DFT (r2SCAN) predicts that a (001) slab of rhodium germanide (RhGe) in Pnma (12.9-Å-thick slab) has a surface energy of 1.7 J/m². BEEF-vdW gives a substitutional Br impurity at the Te site in Ir₂AuTe₄ in Fd3̄m (1-in-32 replacement) (remark: doubtful: it includes the strain energy of another functional's geometry) a substitution energy of 0.3 eV. hybrid DFT (HSE06) gives P substituting for S in tolovkite (IrSbS) in P213 (1 in 8) (remark: doubtful: it includes the strain energy of another functional's geometry) a substitution energy of 0.9 eV. optB88-vdW predicts that a (11-20) slab of In<sub>3</sub>Al<sub>2</sub>N<sub>2</sub>P<sub>3</sub> in R3m (5.7-Å-thick slab) has an electron affinity of 4.6 eV. r2SCAN+SOC gives Y<sub>4</sub>SiSeS<sub>2</sub> in P2/m a density of states within about 0.4 eV of the Fermi level of 0.315 states/eV per atom. GW (G0W0 from PBE) predicts that rock salt calcium selenide in Fm-3m has a calculated band gap of 3.5 eV. Experiment gives CaSe (Fm-3m) a band gap of 3.85 eV. DFT-PBEsol predicts that Y<sub>3</sub>PSbAs in C2/m has a formation energy of -1.5 eV per atom. DFT (LDA) predicts that a (100) thin film of CaFeC (thickness: approx. 12 Å, indexing: ordered cell) has a density of states within about 0.2 eV of the Fermi level of 0.571 states/eV per atom. r2SCAN+rVV10 predicts that Re<sub>Sc</sub> in discandium carbide (Sc<sub>2</sub>C) in P-3m1 (1 in every 18 substituted) has a substitution energy of 1.4 eV. DFT-PBEsol predicts that Co<sub>Ni</sub> in Sc<sub>5</sub>Ni<sub>2</sub>Sn in Fmmm (1 in every 8 substituted) has a density of states within about 0.4 eV of the Fermi level of 1.163 states/eV per atom. rev-vdW-DF2 predicts that AgCu<sub>4</sub> in C2/m (remark: doubtful: it includes the strain energy of another functional's geometry) has a formation energy of 0.1 eV per atom. hybrid DFT (HSE06) predicts that a (10-10) slab of Zr<sub>3</sub>N in R-3c (8.1-Å-thick slab) has a calculated band gap of 0.0 eV. DFT-PBEsol predicts that La<sub>Zr</sub> (6-fold site) in hexagonal zirconium monoxide (1 in every 18 substituted) has a density of states within about 0.4 eV of the Fermi level of 0.131 states/eV per atom. DFT-PBEsol gives a (010) slab of Ta<sub>5</sub>Ru in Cmmm (6.8-Å-thick slab) a work function of 4.9 eV. DFT-PBEsol gives V<sub>Ba</sub><sup>×</sup> in Ba<sub>2</sub>Mg<sub>6</sub>Ge<sub>3</sub> in P31m (supercell size: 33 atoms) a density of states within about 0.4 eV of the Fermi level of 0.387 states/eV per atom. evGW0@PBEsol predicts that arsenic triselenide (As<sub>2</sub>Se<sub>3</sub>) in P-3m1 has a calculated smallest direct gap of 0.908 eV. Measurements on As2Se3 (phase not stated) find a smallest direct gap of 2.0 eV (single crystal, 300 K, optical absorption). PET-OMat-S (machine-learned potential) predicts that a (110) slab of ScTiCo<sub>2</sub> in P4/mmm (4.2-Å-thick slab) has a surface energy of 1.5 J/m². DFT-PBEsol predicts that Mg<sub>2</sub>Zn<sub>4</sub>S<sub>5</sub>Se in P1 has a formation energy of -1.0 eV per atom. HISS predicts that a (100) slab of LaRhNiP<sub>2</sub> in P4/nmm (8.1-Å-thick slab) has a density of states within about 0.2 eV of the Fermi level of 0.246 states/eV per atom. DFT-PBEsol predicts that a (110) slab of SrPSe<sub>3</sub> in P2<sub>1</sub>/c (9.2-Å-thick slab) has a mean distance to the nearest neighbour of 2.370 Å, a distance between the film's outermost nuclei of 8.702 Å and a shortest distance between two atoms of 2.131 Å. hybrid DFT (HSE06) predicts that a (110) slab of In<sub>2</sub>TeS in Pmn2<sub>1</sub> (15.6-Å-thick slab) (remark: doubtful: it includes the strain energy of another functional's geometry) has a surface energy of 0.2 J/m². r2SCAN+rVV10 gives Mn<sub>3</sub>Ga<sub>4</sub> in R-3m a magnetic moment of 1.2 μB per atom. DFT (r2SCAN) predicts that V<sub>Nb</sub><sup>×</sup> in TiNbZnSn in Pmmm (supercell size: 32 atoms) has a density of states within about 0.4 eV of the Fermi level of 0.513 states/eV per atom. hybrid DFT (HSE06) gives a (010) slab of Ti<sub>3</sub>Ir<sub>2</sub>NiIn<sub>2</sub>Al in Amm2 (6.3-Å-thick slab) (remark: doubtful: it includes the strain energy of another functional's geometry) a surface energy of 2.0 J/m². SOGGA predicts that a (11-20) slab of RuCu in P-6m2 (5.2-Å-thick slab) (remark: doubtful: it includes the strain energy of another functional's geometry) has a surface energy of 2.6 J/m². M11 predicts that O<sub>i</sub><sup>×</sup> in Ga<sub>2</sub>Al<sub>3</sub>P<sub>5</sub> in I-4m2 (supercell size: 50 atoms) has a calculated widest gap near the Fermi level of 7.072 eV and a calculated gap between filled and empty levels of 7.072 eV. hybrid DFT (HSE06) predicts that Ag<sub>Ru</sub> in rutile-type ruthenium dioxide (1 in every 8 substituted) has a density of states within about 0.4 eV of the Fermi level of 0.310 states/eV per atom. HISS predicts that SrCuInS<sub>3</sub> in P2<sub>1</sub>/m has a calculated band gap of 2.2 eV. DFT (r2SCAN) gives a (010) slab of Mg<sub>8</sub>Ag<sub>2</sub>In in Imm2 (14.2-Å-thick slab) a surface energy of 0.8 J/m². PBEsol+DMFT predicts that O<sub>F</sub> in rhodium trifluoride (RhF<sub>3</sub>) in Fd-3m (8.33% O doping) has a largest lasting moment of a d shell in the paramagnet of 0.249 μB and a largest instantaneous moment of a d shell of 1.101 μB. DFT (r2SCAN) predicts that a (110) slab of MnCoO<sub>4</sub> in Imma (8.0-Å-thick slab) (remark: doubtful) has an electron affinity of 6.1 eV. HSE03 gives a sheet of Sb2SSe2 in R3m (3 layers) (remark: doubtful) an ionization energy of 6.0 eV.